monoclinic ZnAl (Cm, No. 8)
functional: DFT-PBEsol
calculated band gap: 0.00 eV

rhombohedral lead titanium oxide (R3m, No. 160)
functional: hybrid DFT (HSE06)
calculated band gap: 3.61 eV

MgZn2O3 (P3m1), -3% biaxial strain in the (0001) plane
functional: PBEsol+D3(BJ)
calculated band gap: 1.18 eV
expt.: MgZn2O3 (alloy, P63mc): band gap = 3.99 eV (film, optical transmission)

Al2CO (P-6m2)
functional: SCAN
calculated band gap: 2.41 eV

aktashite (Cu6Hg3As4S12), uniaxial [0001] strain of +3%
functional: DFT (LDA)
calculated band gap: 0.24 eV

tetragonal CaZnO2 (P-4m2, No. 115)
functional: PBE0@PBE
calculated band gap: 3.63 eV

AlGaN2 (P3m1)
functional: DFT-PBE
calculated band gap: 2.70 eV

MgZn4O5 (Imm2)
functional: DFT (LDA)
calculated band gap: 1.04 eV
expt.: Zn0.8Mg0.2O (alloy, wurtzite, P63mc): optical gap = 3.75 eV (film, 300 K, nominal composition, Mg fraction 0.1725 by EDX, Tauc plot of absorption)

ZrPtPd2Si4 (Pm), at 8 GPa
functional: DFT (r2SCAN)
calculated band gap: 0.00 eV

Si3Ge3N8 (Pm), +2.25% biaxial strain in the (010) plane
functional: HSE06@PBE
calculated band gap: 4.14 eV

LaBiRu2O6 (R32)
functional: DFT (LDA)
calculated band gap: 0.00 eV

BiSb3S6, sheet
functional: PBE0@PBE
calculated band gap: 2.07 eV

Mg6Zn2Te7Se (Imm2)
functional: HSE06@PBE
calculated band gap: 1.14 eV

trigonal Mg2ZnO3 (P-3m1, No. 164), under uniaxial strain of -1.5% in the [0001] direction, other dimensions fixed
functional: DFT-PBE
calculated band gap: 3.02 eV

cubic SiC7 (P-43m, No. 215), (001)-plane biaxial strain: +0.8%
functional: GW (G0W0 from PBE)
calculated band gap: 3.58 eV

SnReSe4 (P2/m)
functional: rSCAN
calculated band gap: 0.00 eV

trigonal Ni2Au2In3Sn3 (P3m1, No. 156), (10-10)-plane biaxial strain: -0.8%
functional: rSCAN
calculated band gap: 0.00 eV

arsenic(III) selenide, isolated sheet, +1.6% in-plane biaxial strain
functional: HSE06@PBE
calculated band gap: 2.27 eV

monoclinic InGa4P3Sb2 (Cm, No. 8), in the InGa4As3Sb2 lattice
functional: DFT-PBE
calculated band gap: 0.00 eV

WMo2Si6 (C222), -3% uniaxial strain along [010]
functional: hybrid DFT (HSE06)
calculated band gap: 0.47 eV

delta-HAlO2 (Pmn21, No. 31)
functional: PBE+D3(BJ)
calculated band gap: 5.70 eV

hexagonal Mn2CoNiGe2 (P-6m2, No. 187)
functional: DFT (r2SCAN)
calculated band gap: 0.00 eV

orthorhombic tantalum(V) oxide (Pmm2, No. 25)
functional: DFT (r2SCAN)
calculated band gap: 2.47 eV
expt.: Ta2O5 (phase not stated): band gap = 4.0 eV

YScInN3 (I4mm), +2% biaxial strain in the (100) plane
functional: GW (G0W0 from PBEsol)
calculated band gap: 1.32 eV